Simulation summary

1. V2N in P42/mnm: rev-vdW-DF2 mean atomic volume 10.6 Å^3/atom
2. RbMg2Zn2As3 in P-4m2: PET-OMat-S (machine-learned potential) mean atomic volume 24.8 Å^3/atom
3. Pt3Al in I4/mmm: DFT-PBEsol mean atomic volume 14.7 Å^3/atom
4. Al8Ge in I4/mmm: PBEsol+D3(BJ) mean atomic volume 15.8 Å^3/atom
5. Ti4Ru2Fe4Ir2Zn3Ga in Fmm2, under 4 GPa: DFT-PBEsol mean atomic volume 12.8 Å^3/atom
6. NbMo2Se2Te4 in P3m1: rVV10 mean atomic volume 25.9 Å^3/atom
7. W4Te7S in Pm, -1.5% (001) biaxial strain: rVV10 mean atomic volume 25.7 Å^3/atom
8. GaAlSe2 in P-6m2, -2% biaxial strain in the (0001) plane: PBEsol+D3(BJ) mean atomic volume 22.6 Å^3/atom
9. CaIn2Te4 in I422, -1.5% biaxial strain in the (001) plane: DFT-PBEsol mean atomic volume 31.6 Å^3/atom
10. PdCu5P in P4/mmm: revTPSS mean atomic volume 12.6 Å^3/atom
11. Lu4FeZn3 in P4/mmm: HSEsol mean atomic volume 19.7 Å^3/atom
12. antiperovskite Ca3SnO in Pm-3m, under 2 GPa: MACE-MPA-0 (machine-learned potential) mean atomic volume 22.4 Å^3/atom; vs expt.: Ca3SnO (Pm-3m) at ambient pressure: volume 22.59 Å³/atom (diffraction)